When Zr$_3$Sc (Pm-3m) is calculated with r2SCAN+rVV10, the ΔE$_f$ is 0.06 eV atom⁻¹.

We ran DFT-r2SCAN on TiGa$_2$O$_5$ (Pnma) and found that its ΔE$_f$ is -2.37 eV atom⁻¹.

We ran r2SCAN+rVV10 on BiIn$_2$ (P6$_3$/mmc) and found that its ΔE$_f$ is 0.02 eV atom⁻¹.

Experimentally, Ga3Nb5 (I4/mcm) has a formation enthalpy of -212 kJ/mol (give or take 0.018, by direct synthesis calorimetry). We ran DFT-r2SCAN on Ga$_3$Nb$_5$ (I4/mcm) and found that its ΔE$_f$ is -0.41 eV atom⁻¹.

We ran DFT-r2SCAN on LiMnFeO4 (Imma) and found that its ΔE$_f$ is -1.98 eV atom⁻¹.

When CaNi2Si2 (I4/mmm) is calculated with DFT-r2SCAN, the ΔE$_f$ is -0.65 eV atom⁻¹.

When IrTcHf$_2$ (Fm-3m) is calculated with DFT-r2SCAN, the ΔE$_f$ is -0.93 eV atom⁻¹.

When Ti$_2$Cd$_3$O$_7$ (Cmc2$_1$) is calculated with DFT-r2SCAN, the ΔE$_f$ is -2.29 eV atom⁻¹.

When AlZrCu$_2$ (P4/mmm) is calculated with DFT-r2SCAN, the ΔE$_f$ is -0.23 eV atom⁻¹.

We ran DFT-r2SCAN on AgPS$_3$ (C2/m) and found that its ΔE$_f$ is -0.24 eV atom⁻¹.

When WNa$_4$O$_5$ (P-1) is calculated with DFT-r2SCAN, the ΔE$_f$ is -2.18 eV atom⁻¹.

When Al2Sc (Fd-3m) is measured, the formation enthalpy is -141.6 kJ/mol, or -0.4892 eV/atom (reaction calorimetry). We ran DFT-r2SCAN on cubic Laves phase Al$_2$Sc and found that its ΔE$_f$ is -0.53 eV atom⁻¹.

When LuZn3P3 (Cmcm) (no spin) is calculated with DFT-r2SCAN, the ΔE$_f$ is -0.71 eV atom⁻¹.

We ran DFT-r2SCAN on NiTeO$_4$ (P2/c) and found that its ΔE$_f$ is -1.11 eV atom⁻¹.

When Ti$_3$La$_2$CaSr$_2$O$_{12}$ (P1) is calculated with DFT-r2SCAN, the ΔE$_f$ is -3.49 eV atom⁻¹.

We ran DFT-r2SCAN on RbErZnSe3 (Cmcm) and found that its ΔE$_f$ is -1.64 eV atom⁻¹.